Relaxed structures from a DFT study of interstitial Pd in TiO2 (P42/mnm)

They can include metastable forms and reference structures, such as a clean host or a free molecule. Learned potentials proposed many of the starting structures, and made any amorphous part.

A periodic cell (O52PdTi26), relaxed in r2SCAN with forces of up to 0.14 eV/Å left:
79
Lattice="9.1927 0 -2.9531 0 4.5963 -8.8593 4.5963 9.1927 0" pbc="T T T"
O 8.248 9.984 -10.376
O 10.145 12.917 -10.36
O 8.245 5.501 -10.301
Ti 6.887 6.984 -10.342
O 10.114 8.323 -10.309
Ti 11.473 11.422 -10.303
Pd 2.436 4.407 -8.958
Ti 9.24 4.582 -8.87
O 10.605 5.978 -8.888
O 1.279 6.124 -8.851
O 3.202 7.808 -8.855
O 7.81 7.8 -8.854
O 5.977 10.601 -8.852
O 8.13 11.997 -8.85
Ti 4.869 4.589 -8.826
O 6.046 6.03 -8.841
Ti 4.599 9.218 -8.842
Ti 9.18 9.206 -8.835
O 10.559 10.6 -8.843
O 12.343 12.393 -8.843
O 8.288 5.508 -7.365
Ti 11.494 6.93 -7.375
Ti 2.278 6.953 -7.368
O 5.502 8.302 -7.378
O 10.083 8.289 -7.389
O 3.694 10.097 -7.368
O 12.887 10.092 -7.399
Ti 6.909 11.478 -7.383
Ti 11.589 11.467 -7.372
O 5.551 3.724 -7.315
O 3.826 5.617 -7.293
Ti 6.966 6.911 -7.339
O 8.255 10.005 -7.33
O 5.345 12.81 -7.336
O 3.176 3.228 -5.922
O 7.803 3.194 -5.893
Ti 4.571 4.641 -5.918
Ti 9.161 4.597 -5.911
O 6.041 6.012 -5.872
O 10.576 5.994 -5.915
O 3.184 7.824 -5.887
O 7.814 7.793 -5.873
Ti 4.635 9.158 -5.893
Ti 9.217 9.217 -5.89
O 6.005 10.574 -5.881
O 10.58 10.598 -5.905
O 10.107 3.723 -4.454
Ti 11.408 6.891 -4.45
O 12.852 10.089 -4.454
Ti 2.279 2.286 -4.442
Ti 6.794 2.342 -4.427
O 0.881 3.682 -4.418
O 5.49 3.709 -4.39
O 3.696 5.526 -4.414
O 8.304 5.498 -4.412
Ti 6.899 6.89 -4.423
O 5.498 8.284 -4.42
O 10.084 8.282 -4.422
O 8.305 10.119 -4.428
O 6.031 1.407 -2.954
O 7.818 3.171 -2.963
O 3.171 3.251 -2.98
Ti 9.194 4.578 -2.959
O 6 5.976 -2.965
O 3.145 7.794 -2.959
O 12.322 7.789 -2.95
O 1.419 1.386 -2.929
Ti 4.561 4.657 -2.944
O 10.572 5.981 -2.936
O 7.794 7.81 -2.906
Ti 4.62 9.184 -2.917
Ti 9.168 9.228 -2.929
Ti 13.509 9.212 -2.938
O 3.81 1.038 -1.542
Ti 2.331 2.399 -1.507
O 5.492 3.711 -1.471
O 3.684 5.507 -1.458
Ti 6.916 6.824 -1.487
O 5.353 8.203 -1.52

A periodic cell (O52PdTi26), relaxed in r2SCAN with forces of up to 0.16 eV/Å left:
79
Lattice="9.1927 0 -2.9531 0 4.5963 -8.8593 4.5963 9.1927 0" pbc="T T T"
O 8.257 10.021 -10.361
O 10.146 12.907 -10.354
O 8.245 5.487 -10.304
Ti 6.901 6.974 -10.349
O 10.125 8.346 -10.305
Ti 11.48 11.415 -10.305
Pd 2.333 4.55 -8.884
Ti 9.225 4.574 -8.873
O 10.605 5.973 -8.899
O 1.201 6.209 -8.864
O 3.212 7.792 -8.856
O 7.813 7.801 -8.859
O 5.982 10.601 -8.85
Ti 4.873 4.59 -8.828
O 6.059 6.015 -8.842
Ti 4.598 9.2 -8.85
Ti 9.183 9.204 -8.838
O 10.56 10.607 -8.841
O 8.048 12.113 -8.844
O 12.343 12.393 -8.842
O 8.296 5.511 -7.362
Ti 11.487 6.916 -7.373
Ti 2.28 6.957 -7.362
O 5.506 8.296 -7.383
O 10.083 8.287 -7.391
O 3.7 10.09 -7.37
O 12.889 10.089 -7.407
Ti 6.887 11.447 -7.365
Ti 11.587 11.458 -7.374
O 5.55 3.718 -7.326
O 3.845 5.611 -7.299
Ti 6.974 6.909 -7.339
O 8.266 10.03 -7.342
O 5.348 12.778 -7.31
O 3.176 3.222 -5.921
O 7.809 3.191 -5.893
Ti 4.571 4.629 -5.916
Ti 9.168 4.579 -5.913
O 6.049 6.008 -5.874
O 10.578 5.992 -5.92
O 3.187 7.818 -5.889
O 7.813 7.798 -5.874
Ti 4.634 9.149 -5.896
Ti 9.219 9.215 -5.886
O 6.017 10.558 -5.875
O 10.58 10.599 -5.907
O 10.118 3.747 -4.454
Ti 11.414 6.886 -4.456
O 12.842 10.078 -4.465
Ti 2.296 2.297 -4.428
Ti 6.799 2.335 -4.428
O 0.885 3.676 -4.416
O 5.497 3.706 -4.389
O 3.697 5.519 -4.418
O 8.305 5.501 -4.409
Ti 6.901 6.878 -4.424
O 5.499 8.276 -4.424
O 10.091 8.28 -4.433
O 8.311 10.116 -4.429
O 6.043 1.402 -2.957
O 3.176 3.242 -2.975
O 7.825 3.176 -2.959
Ti 9.202 4.585 -2.962
O 6.007 5.974 -2.959
O 3.145 7.787 -2.968
O 12.326 7.78 -2.952
Ti 13.513 9.202 -2.962
O 1.423 1.38 -2.924
Ti 4.562 4.647 -2.946
O 10.575 5.987 -2.938
O 7.789 7.818 -2.9
Ti 4.621 9.17 -2.928
Ti 9.169 9.22 -2.925
O 3.836 1.025 -1.541
Ti 2.32 2.368 -1.492
O 5.495 3.705 -1.474
O 3.689 5.5 -1.459
Ti 6.919 6.833 -1.487
O 5.346 8.185 -1.541
